DFT results

| Compound | Symmetry | Case | measured | Theory | Result |
|---|---|---|---|---|---|
| AgCuS | Pnma | - | AgCuS (stromeyerite, Cmcm): density 6.26 g/cm³ | PBEsol | lattice parameter a 7.896 Å; lattice constant b 3.951 Å; unit cell dimension c 6.533 Å; crystal density 6.631 g/cm^3; nearest-neighbor distance averaged over all atoms 2.307 Å; closest atom–atom distance 2.228 Å |
| MoSSe | P-6m2, #187 | substitutional vanadium on the molybdenum site (next to 6 S), 1 in 8 | - | r2SCAN+D3(BJ) | lattice parameter a 3.240 Å; unit cell dimension c 12.49 Å; average of the 6 shortest interatomic distances from the doping site 2.364 Å; per-atom volume change ΔV/V0 -1.067 % |
| InAlTe3 | R-3 | - | - | PBEsol | lattice parameter a 7.190 Å; unit cell dimension c 19.52 Å; crystal density 5.981 g/cm^3; nearest-neighbor distance averaged over all atoms 2.793 Å; closest atom–atom distance 2.771 Å |
| FeSi-type OsSi | P213 | Co substituting for Os, 6.25% Co | - | PBE | lattice parameter a 4.774 Å; average of the 4 shortest interatomic distances from the doping site 2.362 Å; per-atom volume change ΔV/V0 -1.190 % |
| orthorhombic InS | - | - | a = 4.451, b = 10.65, c = 3.946 Å (orthorhombic, single crystal, 275 K, single-crystal X-ray diffraction, on the paper's own axes) | PBEsol | lattice parameter a 4.384 Å; lattice constant b 10.68 Å; unit cell dimension c 3.949 Å |
| Sn3GeO8 | Immm, #71 | - | - | PBE | lattice parameter a 6.320 Å; lattice constant b 6.715 Å; unit cell dimension c 6.732 Å |
| Si5Ge3Sn2 | Imm2, #44 | - | - | PBEsol | lattice parameter a 4.036 Å; lattice constant b 4.043 Å; unit cell dimension c 28.70 Å; crystal density 4.224 g/cm^3; nearest-neighbor distance averaged over all atoms 2.441 Å; average bond length from Ge to its 4 closest atoms 2.467 Å |
| manganese chromium oxide (MnCr2O4) | I41md, #109 | substitutional sulfur on the oxygen site (site 1 of 2), 1 in 16 | - | PBEsol | lattice parameter a 5.997 Å; unit cell dimension c 8.271 Å; average of the 4 shortest interatomic distances from the doping site 2.273 Å; per-atom volume change ΔV/V0 2.798 % |
| Ga3PAsSb | P3m1, #156 | substitutional beryllium on the gallium site (next to 1 As and 3 Sb), 1 in 12 | - | LDA | lattice parameter a 3.966 Å; unit cell dimension c 9.877 Å; average of the 4 shortest interatomic distances from the doping site 2.323 Å; per-atom volume change ΔV/V0 -2.905 % |
| WO3 | P-421m | - | - | r²SCAN | lattice parameter a 7.589 Å; unit cell dimension c 3.895 Å |
| copper oxide (CuO) | F-43m, #216 | substitutional nitrogen on the oxygen site, 6.25% N | - | r²SCAN | lattice parameter a 4.463 Å; average of the 4 shortest interatomic distances from the doping site 1.836 Å; per-atom volume change ΔV/V0 -0.417 % |
| scandium manganese nickel phosphide (ScMnNi2P2) | Pmc21, #26 | - | - | PBEsol | lattice parameter a 3.582 Å; lattice constant b 6.851 Å; unit cell dimension c 6.079 Å; crystal density 6.216 g/cm^3; nearest-neighbor distance averaged over all atoms 2.324 Å; closest atom–atom distance 2.192 Å |